RuCuBi2O6 in R3, No. 146, at 4 GPa
functional: r2SCAN meta-GGA
remark: not the ground state; doubtful
mean atomic volume: 12.2 Å³/atom

KLa2NbO6 in C2/m, No. 12, biaxially strained by +3% in the (010) plane
functional: HSE06 hybrid DFT
calculated bandgap energy: 5.21 eV

Ag3SbTe3 in R3c, No. 161
functional: HSE06 hybrid DFT
mean atomic volume: 29.6 Å³/atom

La2AuCu in P4/mmm, No. 123
functional: r2SCAN meta-GGA
ρ0λ within the basal plane: 11.01 10⁻¹⁶ Ω m²
ρλ along the c-axis: 14.06 10⁻¹⁶ Ω m²

CuGaSn in F-43m
functional: PET-OMAD-S (machine-learned potential)
mean atomic volume: 18.7 Å³/atom

InGa3P3As in R3m, -1% biaxial strain in the (0001) plane
functional: DFT (PBEsol)
energy relative to the unstrained structure: 2.270 meV/atom
mean in-plane stress σ∥ (positive = tensile): -1.679 GPa

Be2CdZn3Se6 in P3m1
functional: r2SCAN meta-GGA
CBM effective mass: 0.16 mₑ

YPd2Sn in Fm-3m
functional: LAK
mean atomic volume: 20.5 Å³/atom
lab value: volume = 18.81 Å³/atom (diffraction)

Sc2O2Se in P-3m1
functional: AM05
remark: without LO-TO splitting
highest optical phonon frequency at Γ: 492 1/cm

NiSi2P3 in Imm2
functional: DFT (PBEsol)
density of states within about 0.2 eV of the Fermi energy: 0.230 states/eV per atom

Si5C3 in Amm2, at 16 GPa
functional: PBEsol+D3(BJ)
calculated bandgap energy: 0.00 eV

wolframite-type scandium orthoniobate in P2/c, No. 13
functional: r²SCAN+D3(BJ)
remark: without LO-TO splitting
highest optical phonon frequency at Γ: 827 1/cm

NbPdSi in P63/mmc, No. 194
functional: r2SCAN meta-GGA
mean atomic volume: 15.2 Å³/atom

SrPbCl2I2 in P-1, No. 2
functional: rVV10
remark: without LO-TO splitting
highest optical phonon frequency at Γ: 190 1/cm

LuNbO4 (lutetium orthoniobate) in P2/c, No. 13
functional: DFT (PBEsol)
mean atomic volume: 11.6 Å³/atom

Sr2Ca4TeSe5 in C2, No. 5, applied [100]–[010] shear of +1.12%
functional: SevenNet-l3i5+D3(BJ) (machine-learned potential)
remark: without LO-TO splitting
highest optical phonon frequency at Γ: 225 1/cm